Calculated properties

Formula	Symmetry	Case	Theory	Remark	Result	measured
vulcanite CuTe	Pmmn	+3% biaxial strain in the (001) plane	HSE06+D3(BJ)	without LO-TO splitting	top zone-centre optical mode 198 cm-1	-
cubic gallium nitride	-	uniaxial [111] strain of -1.5%	r2SCAN	-	average volume per atom 11 Å³ per atom	unstrained GaN (P63mc): volume = 11.52 Å³/atom (diffraction)
GaAl3As4	P3m1	on the lattice of InAl3As4	PBEsol	-	lowest optical-branch frequency at the BZ center (negative for an imaginary mode) 53.58 cm-1	-
Al2C	P-3m1	-	r2SCAN	-	c-axis resistivity scaling figure of merit (ρ_0λ) 16.98 10⁻¹⁶ Ω m²	-
Rb2SeCl4Br2	I4/mmm, tetragonal	-	rMGGAC	-	harmonic average of the effective mass of holes over crystal directions 1.529 mₑ	-
CrB (chromium monoboride)	Cmcm, orthorhombic	sheared by +1.2% between the [100] and [010] axes	r2SCAN	-	density of states within about 0.2 eV of the Fermi energy 0.605 states/eV per atom; average electron speed at the Fermi level 3.620 10⁵ m/s; ΔE vs. the undeformed cell 0.889 meV/atom; shear stress τ 2.876 GPa	-
CsMg4SbBi2	P4/mmm, tetragonal	-	r2SCAN	without LO-TO splitting	top zone-centre optical mode 267 cm-1	-
Ba3Bi2Se6	R-3m	-	HSE06	-	calculated E_g (direct) 0.998 eV	-
RbSnGaF6	P1, triclinic	-	RS-DDH	-	calculated energy gap 7.6 eV	-
Ti3Ru	Fm-3m, cubic	-	HSE06	doubtful: the cells may be in different spin or electronic states, so their differences needn't come from the stated change	formation energy -0.3 eV per atom	-
Cu2HgSnSe2Te2	Fmm2, orthorhombic	uniaxial [010] strain of +1%	r²SCAN+SOC	-	density of states within about 0.2 eV of the Fermi energy 0.070 states/eV per atom	-
CsCdTlCl6	P312, trigonal	+0.75% biaxial strain parallel to (0001)	PBEsol	-	lowest optical-branch frequency at the BZ center (negative for an imaginary mode) 40.33 cm-1; average high-frequency dielectric constant 2.988; direction-averaged n(0) 1.728	-